{"compound": "hübnerite (MnWO4)", "method": "HSE06 hybrid DFT", "spin moment of manganese [μB]": 4.20, "measured": "ordered moment = 4.42 μB (for Mn)"}
{"compound": "SrMn2As2", "space_group": "No. 164", "method": "r2SCAN+D4", "spin moment of manganese [μB]": 4.10, "measured": "ordered moment = 3.6 μB (trigonal CaAl2Si2-type, for Mn, neutron diffraction)"}
{"compound": "pyrite-type MnS2", "method": "HSE06+D3", "remark": "D3 may have made this false", "spin moment of manganese [μB]": 4.36, "measured": "ordered moment = 5 μB (pyrite, for Mn)"}
{"compound": "CsMnBr3", "space_group": "No. 194", "method": "optB88-vdW", "spin moment of manganese [μB]": 4.35, "measured": "ordered moment = 3.3 μB (for Mn, neutron diffraction)"}
{"compound": "monoclinic CuMnO2", "method": "BEEF-vdW", "spin moment of manganese [μB]": 3.22, "measured": "ordered moment = 3.03 μB (for Mn, roughly, at 4 K, by neutron diffraction, on a powder)"}
{"compound": "Mn3Sn", "space_group": "No. 194", "method": "SCAN", "spin moment of manganese [μB]": 3.90, "measured": "ordered moment = 3 μB (hexagonal, AB-stacked breathing kagome, for Mn, neutron diffraction)"}
{"compound": "rutile MnF2", "method": "r2SCAN meta-GGA", "spin moment of manganese [μB]": 4.22, "measured": "ordered moment = 5 μB (rutile, for Mn)"}
{"compound": "rhodochrosite (MnCO3)", "method": "r2SCAN+D4", "spin moment of manganese [μB]": 4.25, "measured": "ordered moment = 5 μB (calcite, for Mn)"}
{"compound": "YMnO3", "space_group": "P63cm", "method": "PBE+U", "spin moment of manganese [μB]": 3.39, "measured": "ordered moment = 3.09 μB (for Mn, at 1.5 K, by neutron diffraction, on a powder)"}
{"compound": "blythite (Mn5Si3O12)", "method": "r2SCAN+rVV10", "spin moment of manganese [μB]": 4.36}
{"compound": "MnAl2O4 spinel", "space_group": "Fd-3m", "method": "r2SCAN+D4", "spin moment of manganese [μB]": 3.94, "measured": "ordered moment = 3.58 μB (spinel, for Mn, 4.2 K, tetrahedral site, inversion 0.042, not corrected for inversion, neutron diffraction)"}
{"compound": "La4Cu6MnS10", "space_group": "No. 2", "method": "revTPSS", "spin moment of manganese [μB]": 4.19}
{"compound": "MnPSe3", "space_group": "No. 148", "method": "optB86b-vdW", "spin moment of manganese [μB]": 4.16, "measured": "ordered moment = 4.67 μB (for Mn, give or take 0.15, at 15 K, by neutron total scattering, on a powder)"}
{"compound": "BaMn2P2", "space_group": "I4/mmm", "method": "DFT (PBEsol)", "spin moment of manganese [μB]": 1.36, "measured": "ordered moment = 4.2 μB (ThCr2Si2-type tetragonal, powder, for Mn, neutron diffraction)"}
{"compound": "Heusler Ru2MnGa", "space_group": "No. 225", "method": "revPBE", "spin moment of manganese [μB]": 2.65}
{"compound": "pyrite-type MnTe2", "method": "r2SCAN0", "spin moment of manganese [μB]": 4.62, "measured": "ordered moment = 5 μB (cubic, for Mn, 4.2 K)"}
{"compound": "K2Mn(SO4)2·2H2O", "space_group": "No. 2", "method": "LAK", "spin moment of manganese [μB]": 4.28}
{"compound": "hexagonal MnPtGa", "space_group": "P63/mmc", "method": "revPBE", "spin moment of manganese [μB]": 3.76}
{"compound": "Heusler Ru2MnSi", "method": "r2SCAN+D3", "spin moment of manganese [μB]": 3.26}
{"compound": "MnPt", "space_group": "No. 123", "method": "DFT (PBEsol)", "spin moment of manganese [μB]": 3.53, "measured": "ordered moment = 4.3 μB (tetragonal, for Mn, 290 K)"}
{"compound": "marokite (CaMn2O4)", "method": "PBE+U", "spin moment of manganese [μB]": 3.35, "measured": "ordered moment = 3.6 μB (orthorhombic, for Mn, 4.2 K)"}
{"compound": "hexagonal Mn5Si3", "method": "MS2", "spin moment of manganese [μB]": 3.14, "measured": "ordered moment = 2.3 μB (for Mn, the largest of the sites' moments)"}
{"compound": "Mn3Ta2O8", "space_group": "No. 88", "method": "revTPSS", "spin moment of manganese [μB]": 4.11}
{"compound": "MnNi", "space_group": "P4/mmm", "method": "DFT (PBEsol)", "spin moment of manganese [μB]": 2.83, "spin moment of nickel [μB]": 0.00, "measured": "MnNi (ordered, alternate (001) Ni and Mn layers): ordered moment = 4 μB (for Mn, neutron diffraction)"}